Computed values

When MgCd2Se2S in Imm2 is calculated with r2SCAN+rVV10, the magnetization M is 0.00 μ_B/atom. When the ScSn7O16(100) surface in Immm is calculated with DFT-r2SCAN, the workfunction is 7.91 eV. We ran DFT-r2SCAN on RbSc3S4 in P63/mmc and found that its elongation ratio of the Wulff shape is 1, its equilibrium morphology flatness is 1.447, its dominant facet family's share of the equilibrium crystal shape (ECS) area is 38 %, its average surface energy of the equilibrium crystal shape is 0.65 J/m², its energy of formation for a particle 5 nanometres in size is -1.934 eV per atom and its degree of sphericity of the equilibrium crystal habit is 0.90. We ran DFT-r2SCAN on Ti6VGa5 in P2/m and found that its elongation ratio of the Wulff shape is 1.05, its equilibrium morphology flatness is 1.039, its average surface energy of the equilibrium crystal shape is 1.75 J/m², its energy of formation for a particle 5 nanometres in size is -0.233 eV per atom and its degree of sphericity of the equilibrium crystal habit is 0.92. When LuSi2 in P6/mmm is calculated with DFT-r2SCAN, the formation energy is -0.43 eV per atom. We ran DFT-r2SCAN on the Pr3BiO4Br4(110) surface in P4mm and found that its specific surface energy is 0.91 J/m². When PtGeS in Pca21 is calculated with DFT-HSE06, the Nv*K* for holes (HSE06) is 3.3, the smallest principal hole effective mass (HSE06) is 0.31 m_0, the mh* in the heaviest direction (HSE06) is 0.70 m_0, the smallest HSE06 direct gap between the top two valence bands near the band edge is 0.10 eV, the assured p-type complexity factor at the HSE06 level is 3.0 and the assured hole DOS mass mdh calculated with the HSE06 hybrid functional is 0.88 m_0. When the V5Ge3B(11-20) surface in P63/mcm is calculated with DFT-r2SCAN, the workfunction is 4.61 eV. When SnO2 (tetragonal, P42/mnm) is measured, the formation enthalpy is -577.63 kJ/mol (298 K). We ran r2SCANh on pyrite-type SnO2 in Pa-3 and found that its formation energy is -1.76 eV per atom. Experimentally, Sc2Zr5O13 (R-3) has a density of 5420 kg/m³. When Sc2Zr5O13 in R3 is calculated with DFT-PBEsol, the theoretical density is 5.53 g cm⁻³ and the signed distance to the hull of all other phases (positive above) is 36 meV per atom. We ran RPBE on the ordered Hg0.5Zn0.5O(101) surface in C2/c (remark: relaxed again to a b axis 27% longer than its try's) and found that its E_ads(H) from RPBE is -0.39 eV. When a neutral Ni vacancy (V_Ni) in NdNiAl4 in Cmcm is calculated with DFT-r2SCAN (remark: 4f moments left out), the vacancy-induced Δμ_tot is 0.00 Bohr magnetons. Experimentally, LaCo4B (P6/mmm) has a saturation moment per atom of 0.533 μB (CeCo4B type). When LaCo4B in P6/mmm is calculated with DFT-r2SCAN, the magnetization M is 0.71 μ_B/atom. We ran DFT-r2SCAN on Na7Ti16O32 in Pm and found that its modulus of rigidity is 84 GPa and its Young modulus is 215 GPa. We ran DFT-r2SCAN on AgHf4N3 in R-3m and found that its bulk modulus B is 198 GPa. When Pt4AuZn in Cmmm is calculated with DFT-r2SCAN, the volume per atom is 15.3 Å^3/atom. We ran DFT-r2SCAN on Sc4O in P2/m and found that its bulk modulus B is 80 GPa. We ran optB86b-vdW on the ScTiSe4(001) surface in P2/m and found that its specific surface energy is 0.24 J/m². We ran DFT-r2SCAN on a dilute K solute in TaNb2W2 in Cmcm and found that its K solution energy E_sol is 6.41 eV, its enthalpy of solution of K at saturation is 6.41 eV and its ΔV per K atom is 7.8 Å^3. We ran DFT-r2SCAN on ZrPd2 in I4/mmm and found that its magnetization M is 0.00 μ_B/atom. When TlSc15Ta16O64 in C2 is calculated with DFT-r2SCAN, the theoretical density is 7.08 g cm⁻³, the signed distance to the hull of all other phases (positive above) is 2 meV per atom and the cohesive energy (E_coh) is 7.27 eV per atom. We ran DFT-r2SCAN on the (10-10) surface of Zr6FeTe2 in P-62m and found that its r²SCAN ΔE_ads(F) is -2.983 eV. In experiments on PtO (P42/mmc), the volume is 12.34 Å³/atom (diffraction). When PtS-type PtO is calculated with DFT-r2SCAN, the volume per atom is 12.9 Å^3/atom. When Zr6O in P-31m is calculated with RPBE, the E_ads(H) from RPBE is -0.992 eV. We ran r2SCAN+rVV10 on Ag2CdSiTe4 in I-42m and found that its magnetization M is 0.00 μ_B/atom. When Ag2HgGeTe3S in P1 is calculated with r2SCAN+rVV10, the theoretical density is 6.53 g cm⁻³, the signed distance to the hull of all other phases (positive above) is 35 meV per atom and the cohesive energy (E_coh) is 2.84 eV per atom. When Mg36N in P-3m1 (nonmagnetic calculation) is calculated with DFT-r2SCAN, the formation energy is -0.04 eV per atom. When Bi2O2Se in I4/mmm is calculated with DFT-HSE06, the calculated smallest direct gap is 2.14 eV. When Co6Ge2Si in Amm2 is calculated with DFT-r2SCAN, the E_form of the lowest-energy stoichiometric antisite pair is 0.26 eV. When Zr2RhAu3 in P4mm is calculated with DFT-r2SCAN, the magnetization M is 0.00 μ_B/atom. We ran DFT-r2SCAN on the Ce3Rh4(3-1-21) surface in R-3 and found that its workfunction is 2.78 eV. We ran r2SCANh on PdV2O6 in C2/c and found that its calculated VBM–CBM gap is 1.68 eV.